{"formula": "CoPd3", "sg": "Pmmn", "case": "ferromagnetic alignment", "xc": "r²SCAN", "net magnetic moment μ [Bohr magnetons per atom]": 0.8, "lab value": "CoPd3 (phase not stated): saturation moment per atom 0.85 μB (extrapolated to 0 K and infinite field, magnetic induction)"}
{"formula": "NpGa3", "sg": "P4/mmm", "case": "+0.75% uniaxial strain along [110]", "xc": "HSEsol", "remark": "not the ground state", "net magnetic moment μ [Bohr magnetons per atom]": 0.0}
{"formula": "Fe5Co2Ni", "sg": "I4/mmm", "xc": "GGA-PBEsol", "net magnetic moment μ [Bohr magnetons per atom]": 2.2}
{"formula": "NiTiO3", "sg": "R32", "case": "-1.5% biaxial strain in the (0001) plane", "xc": "GGA-PBEsol", "remark": "not the ground state", "net magnetic moment μ [Bohr magnetons per atom]": 0.4, "lab value": "unstrained NiTiO3 (R-3): saturation moment per atom 0.446 μB (in a saturating field, 1.5 K, pulsed-field magnetisation)"}
{"formula": "BaSrScFeO6", "sg": "F-43m", "case": "on the lattice of BaSrScTiO6", "xc": "AM05", "net magnetic moment μ [Bohr magnetons per atom]": 0.3}
{"formula": "CuMn2InS4", "sg": "I-42m", "xc": "r²SCANh", "net magnetic moment μ [Bohr magnetons per atom]": 0.0}
{"formula": "KReBr6", "sg": "R-3", "case": "-2% biaxial strain in the (0001) plane", "xc": "LDA", "net magnetic moment μ [Bohr magnetons per atom]": 0.2}
{"formula": "Zr2FeRh", "sg": "P4/mmm", "xc": "r²SCAN", "net magnetic moment μ [Bohr magnetons per atom]": 0.2}
{"formula": "Fe9Al3O2", "sg": "P-3m1", "xc": "BEEF-vdW", "net magnetic moment μ [Bohr magnetons per atom]": 1.2}
{"formula": "CaReF6", "sg": "R-3", "case": "-2.4% axial strain in the [0001] direction", "xc": "B1WC", "net magnetic moment μ [Bohr magnetons per atom]": 0.4}
{"formula": "L10 NiPt", "xc": "HSE06", "net magnetic moment μ [Bohr magnetons per atom]": 0.7, "lab value": "NiPt (disordered, Fm-3m): saturation moment per atom 0.25 μB (disordered, vibrating sample magnetometer)"}
{"formula": "MnNi2P", "sg": "P4/mmm", "xc": "r²SCAN", "net magnetic moment μ [Bohr magnetons per atom]": 0.0}
{"formula": "CrCl3", "sg": "Pm-3m", "xc": "r²SCAN-L", "net magnetic moment μ [Bohr magnetons per atom]": 0.8, "lab value": "CrCl3 (rhombohedral low-temperature phase, R-3): saturation moment per atom 0.75 μB (in a saturating field, 2 K, magnetization)"}
{"formula": "CuPtF6", "sg": "P-1", "xc": "GGA-PBEsol", "net magnetic moment μ [Bohr magnetons per atom]": 0.1}
{"formula": "Pu4LaCo3", "sg": "I4/mcm", "xc": "AM05", "remark": "doubtful", "net magnetic moment μ [Bohr magnetons per atom]": 2.4}
{"formula": "SrCaNi4F12", "sg": "C2/m", "case": "+2% biaxial strain in the (001) plane, other dimensions held", "xc": "GGA-PBEsol", "net magnetic moment μ [Bohr magnetons per atom]": 0.4}